Calculations on Na2 O2 Zn1 [P2_1/c] with PBE yield a unit-cell edge length a of 7.837 Å, a lattice constant b of 6.049 Å, a c-axis lattice parameter of 5.805 Å, a ρ_calc of 3.473 g/cc, a mean nearest-neighbor separation of 2.114 Å and a conventional-cell β of 94.97 deg.
With PET-OMat-S (machine-learned potential), we obtain for NaNbO3 [R3c] a volume per atom of 12.6 Å^3/atom. Measurements on NaNbO3 (R3c) find a volume of 11.93 Å³/atom (84 K, diffraction).
With PBE0@PBE, we obtain for aluminum phosphide [F-43m] (using the AlAs cell parameters) a computed lowest direct band-gap energy E_dir of 3.535 eV. Measurements on unstrained AlP (F-43m) find a smallest direct gap of 3.6 eV (298 K, at zone centre).
Calculations on Nb1 O5 Ta1 [P2/m] (-1.2% (001) biaxial strain) with PBEsol (remark: doubtful) yield a hole effective mass (harmonic mean over directions) of 4.513 m_e.
With PBE, we obtain for Li1 Mo1 O8 P2 [P2_1/c] (-4.5% strain applied along the [100] axis) a net magnetic moment μ of 0.08 μ_B/atom.
With SevenNet-0 (machine-learned potential), we obtain for Hf2Zr2NbN5 [R3m] (-4.5% biaxial strain in the (0001) plane) a volume per atom of 11.4 Å^3/atom.
Calculations on boron phosphide [F-43m] (using the BAs cell parameters) with PBEsol yield a computed band-gap energy of 1.32 eV. Experimentally, unstrained BP (F-43m) has a band gap of 2.0 eV (300 K).
Calculations on TlLiI2 [P4/mmm] with MACE-MPA-0 (machine-learned potential) (remark: without LO-TO splitting) yield a highest phonon wavenumber at q = 0 (without LO–TO splitting) of 152 cm^-1.
With GFN1-xTB (tight binding), we obtain for ordered GaP0.4As0.4Sb0.2 [Cm] (-1.5% (001) biaxial strain) a volume per atom of 23.8 Å^3/atom.
With r2SCAN, we obtain for Hg2SSe [P3m1] a volume per atom of 27.9 Å^3/atom.
Calculations on wurtzite zinc oxide [P6_3mc] (+1.5% (0001) biaxial strain) with MACE-MPA-0 (machine-learned potential) yield a total energy per atom referenced to zero strain of 3.603 meV/atom and a mean in-plane stress σ_∥ (positive = tensile) of 3.039 GPa.
With PBE, we obtain for H6 Li1 Pb1 Ti1 [F-43m] (remark: doubtful) a spin polarisation near the Fermi level of 57.53 %.